{"formula": "Mo3Ti5C2N2", "sg": "C2", "xc": "PET-MAD-S 1.6 (machine-learned potential)", "minimum optical phonon frequency ω_min at the Γ point (imaginary modes negative) [cm⁻¹]": 81.07}
{"formula": "CsScMnI6", "sg": "P312", "xc": "HSE06", "calculated bandgap [eV]": 3.3}
{"formula": "Sc2TeS", "sg": "P4/mmm", "xc": "rSCAN", "average volume per atom [Å3/atom]": 22}
{"formula": "CsNbS2", "sg": "P-6m2", "xc": "vdW-DF-C09", "bulk modulus [GPa]": 81}
{"formula": "ZnCe3N", "sg": "P4/mmm", "xc": "PBEsol", "density of electronic states g(E) within roughly 0.2 eV on either side of the Fermi level [states/eV per atom]": 2.254, "Hill-averaged shear modulus GH [GPa]": 35.17, "polycrystalline Young's modulus (Hill) [GPa]": 91.28, "stiffness matrix element C11 [GPa]": 123.3, "stiffness matrix element C12 [GPa]": 73.48, "stiffness matrix element C13 [GPa]": 56.84}
{"formula": "SnAg2BaTeS2Se", "sg": "P1", "xc": "r2SCAN", "average volume per atom [Å3/atom]": 28}
{"formula": "IrNi4CuAl4", "sg": "Cm", "case": "+3% biaxial strain in the (100) plane, other dimensions held", "xc": "PET-OMat-S (machine-learned potential)", "E_strained − E_unstrained [meV atom⁻¹]": 25.41, "mean biaxial stress (tension positive) [GPa]": 10.17}
{"formula": "rocksalt AlN", "case": "uniaxial strain ε = -3% along [110]", "xc": "HSE12", "average volume per atom [Å3/atom]": 8, "lab value": "unstrained AlN (P63mc): volume 10.43 Å³/atom (diffraction)"}